DFT results

Task: estimate the r2SCAN+U+rVV10 result for thallium cobalt trichloride (TlCoCl3) (space group P63/mmc).
Answer: magnetic moment per atom 0.0 μB/atom

Q: What does r2SCAN give for ZnTiB2O6 (space group C2/c)?
A: The density is 4.35 g/cm^3, the E_compound − E_competing phases is 90 meV per atom and the energy of cohesion is 6.11 eV/atom.

Task: estimate the HSE06 result for BaAgP (space group P-6m2).
Answer: atomic volume 26 Å³/atom
In the lab, BaAgP (P63/mmc) shows a volume of 25.76 Å³/atom (diffraction).

Task: estimate the PBE result for MnBO3 (space group Pnma).
Answer: computed E_g 0.0 eV

Task: estimate the r2SCANh result for K6TiTe4 (space group P63mc).
Answer: electronic band gap (r2SCANh hybrid meta-GGA) 1.40 eV and minimum direct gap minus fundamental gap from r2SCANh 0.04 eV

Q: What does PBE give for UOs3B2 (space group P6/mmm)?
A: The density is 17.32 g/cm^3, the E_compound − E_competing phases is -10 meV per atom, the energy of cohesion is 7.66 eV/atom and the DOS at E_F is 0.67 per eV per atom.

Task: estimate the r2SCAN result for Na3LuSb2 (space group P-3m1).
Answer: atomic volume 26 Å³/atom

Q: What does PBEsol+DMFT at 600 K give for CrVO3F (space group Amm2) (double counting: following, kelvin: 600)?
A: The magnetic-ion PDOS normalized to the total DOS at the poorer DMFT gap edge (0 when the gap is absent or determined by a wide band) is 78 %.

Task: estimate the r2SCAN result for EuHfN2 (space group Fd-3m).
Answer: magnetic moment per atom 1.7 μB/atom

Task: estimate the r2SCAN result for Ag2AuIn5Bi (space group I-4m2).
Answer: rigidity modulus 12 GPa and modulus of elasticity 33 GPa

Task: estimate the optB86b-vdW result for La2Lu2TeSe5 (space group Cm).
Answer: magnetic moment per atom 0.0 μB/atom

Q: What does r2SCAN+rVV10 give for Na2SnO3 (space group C2/m)?
A: The atomic volume is 12 Å³/atom.

Task: estimate the r2SCAN+U result for LiTi2O4 (space group Imma).
Answer: formation energy per atom -3.1 eV/atom

Task: estimate the r2SCAN result for RbPtTe (space group P63/mmc).
Answer: atomic volume 32 Å³/atom

Task: estimate the r2SCAN result for caesium hexafluorotantalate (CsTaF6) (space group Fm-3m).
Answer: density 2.97 g/cm^3 and energy of cohesion 5.24 eV/atom

Task: estimate the PBE result for TiIrAl (space group Pnma).
Answer: density 9.33 g/cm^3, E_compound − E_competing phases 8 meV per atom, energy of cohesion 6.15 eV/atom and DOS at E_F 0.54 per eV per atom